{"formula": "La3CoAl3Si2", "case": "(10-10) film, about 12 Å thick (on the ordered crystal's own axes), with Y for the outermost La", "xc": "HSE06 hybrid DFT", "calculated band gap [eV]": 0.00}
{"formula": "KNaC2", "sg": "Pnma", "xc": "SCAN+rVV10", "remark": "doubtful", "mean electron mass [electron masses]": 1.41}
{"formula": "FeV2O4", "sg": "Fd-3m", "case": "Mn atom occupying a vanadium lattice site (Mn_V), substituted fraction x = 1/8", "xc": "HSE06 hybrid DFT", "remark": "doubtful: it includes the strain energy of another functional's geometry", "substitution energy [eV]": 2.27}
{"formula": "PtAgCuAl9", "sg": "P4mm", "xc": "HSE03", "density of states within about 0.4 eV of the Fermi level [states/eV per atom]": 0.268}
{"formula": "Y7In2Se3", "sg": "C2/m", "xc": "r2SCAN meta-GGA", "calculated band gap [eV]": 0.00}
{"formula": "Cs2AuP", "sg": "Cmcm", "xc": "r2SCAN meta-GGA", "energy of formation [eV per atom]": -0.58}
{"formula": "NbPtSi", "sg": "Pnma", "case": "Co atom occupying a Pt lattice site (Co_Pt), 25% Co-doped", "xc": "DFT-LDA", "density of states within about 0.4 eV of the Fermi level [states/eV per atom]": 0.575}
{"formula": "cesium hexachlorostannate", "sg": "P-3m1", "case": "(10-10) surface plane, 18.7-Å-thick slab", "xc": "GGA-PBEsol", "ionization potential [eV]": 6.31}
{"formula": "fct iron platinum", "xc": "GGA-PBEsol", "volume [Å³ per atom]": 13.4, "measured": "volume 13.80 Å³/atom (diffraction)"}
{"formula": "Ba2SiTe4", "sg": "P21/m", "xc": "HSE06 hybrid DFT", "shear modulus (Hill average) [GPa]": 9.62, "Young's modulus (Hill average) [GPa]": 25.17, "Poisson's ratio (Hill average)": 0.308, "longitudinal speed of sound in a polycrystal [km/s]": 2.616, "transverse speed of sound in a polycrystal [km/s]": 1.377, "elastic Debye temperature [K]": 136.3}
{"formula": "SrNiSn2Ge", "sg": "I4mm", "case": "neutral Ge-site vacancy (V_Ge), 25-atom supercell, elemental reference states", "xc": "r2SCAN meta-GGA", "defect formation energy [eV]": 1.24}
{"formula": "AlGeO3", "sg": "P-31m", "case": "(11-20) surface plane, 9.7-Å-thick slab", "xc": "PET-OMat-S+D3(BJ) (machine-learned potential)", "surface energy [J/m²]": 1.58}
{"formula": "SrBi2HfO6", "sg": "R3", "case": "Pb atom occupying a Bi lattice site (Pb_Bi) (site 2 of 2), substituted fraction x = 1/6", "xc": "optB88-vdW", "remark": "doubtful: the moment doesn't fit the electron count, so bands are partly filled on this k-mesh", "net spin moment of the cell [μB]": 0.877, "largest spin moment on one atom [μB]": 0.148}
{"formula": "CrPd2Au6", "sg": "C2/m", "case": "(010) surface plane, 6.0-Å-thick slab", "xc": "r2SCAN meta-GGA", "remark": "not the ground state; doubtful", "spin polarisation near the Fermi level [%]": 26.24}
{"formula": "WMoSSe3", "sg": "Pm", "case": "atomically thin sheet, number of layers: 2", "xc": "rev-vdW-DF2", "remark": "doubtful", "mean electron mass [electron masses]": 0.65}
{"formula": "MoRhPt", "sg": "I4mm", "case": "(110) surface plane, 9.7-Å-thick slab", "xc": "r2SCAN+SOC", "density of states within about 0.2 eV of the Fermi level [states/eV per atom]": 1.012}
{"formula": "In2BiTe", "sg": "Cmcm", "case": "(110) surface, 9.1 Å film", "xc": "HSE06 hybrid DFT", "density of states within about 0.2 eV of the Fermi level [states/eV per atom]": 0.240}
{"formula": "Y6CoSn2", "sg": "P31m", "case": "Al atom occupying a Sn lattice site (Al_Sn), substituted fraction x = 1/6", "xc": "HSE06 hybrid DFT", "density of states within about 0.4 eV of the Fermi level [states/eV per atom]": 0.831}
{"formula": "LaSmRh4Si4", "sg": "Cmmm", "xc": "GGA-PBEsol", "volume [Å³ per atom]": 16.8}
{"formula": "Ga2AlAs3", "sg": "Cc", "xc": "r2SCAN meta-GGA", "hole mass (harmonic mean over directions) [m_e]": 0.211}
{"formula": "rock-salt scandium monoselenide", "sg": "Fm-3m", "case": "(110) surface plane, 15.3-Å-thick slab", "xc": "GGA-PBEsol", "density of states within about 0.2 eV of the Fermi level [states/eV per atom]": 0.655}
{"formula": "Y4IrAg3", "sg": "P4/mmm", "xc": "PET-OMat-S (machine-learned potential)", "volume [Å³ per atom]": 23.1}
{"formula": "KCuH2", "sg": "C2/m", "case": "(110) surface plane, 16.6-Å-thick slab", "xc": "r2SCAN meta-GGA", "ionization potential [eV]": 3.13}
{"formula": "Zn4Se3Te", "sg": "Pmm2", "xc": "r2SCAN+D3(BJ)-ATM", "calculated widest gap near the Fermi level [eV]": 1.645, "calculated gap between filled and empty levels [eV]": 1.645}
{"formula": "PtAg", "sg": "Pmmn", "xc": "rMS-RPBEl", "density of states within about 0.2 eV of the Fermi level [states/eV per atom]": 0.459, "mean Fermi velocity [10⁵ m/s]": 7.073}
{"formula": "Rb3CoH6", "sg": "Fm-3m", "case": "neutral Rb-site vacancy (V_Rb) (12-fold site), simulation box of 40 atoms", "xc": "DSH", "remark": "doubtful", "calculated widest gap near the Fermi level [eV]": 4.285}
{"formula": "MgIrRhAl", "sg": "F-43m", "xc": "DFT-LDA", "remark": "doubtful", "density of states within about 0.4 eV of the Fermi level [states/eV per atom]": 0.365}
{"formula": "Cd2Sn2P3Sb", "sg": "C2", "case": "Si atom occupying a P lattice site (Si_P) (site 2 of 2), substituted fraction x = 1/12", "xc": "rev-vdW-DF2", "calculated gap between filled and empty levels [eV]": 0.000}
{"formula": "K8Na3Tl13", "sg": "R-3m", "case": "Cs substituting for K (12-fold site), 1 in 8", "xc": "r2SCAN meta-GGA", "lattice constant a [Å]": 11.23, "lattice constant c [Å]": 23.59, "mean distance from the doped site to its 12 nearest neighbours [Å]": 3.796, "change in volume per atom [%]": 2.767}
{"formula": "La2FeCoCGe2", "sg": "Cm", "case": "(010) surface plane, 8.0-Å-thick slab", "xc": "HSE06 hybrid DFT", "work function [eV]": 3.81}
{"formula": "Co4ZnGa3", "sg": "R-3m", "case": "(11-20) surface plane, 6.0-Å-thick slab", "xc": "HISS", "remark": "doubtful: the cells may be in different spin or electronic states, so their differences needn't come from the stated change", "work function [eV]": 4.36}
{"formula": "RhPd12Ag3", "sg": "P4/mmm", "case": "neutral Pd vacancy (site 4 of 5), 32-atom cell, from the pure elements", "xc": "GGA-PBEsol", "defect formation energy [eV]": 1.49}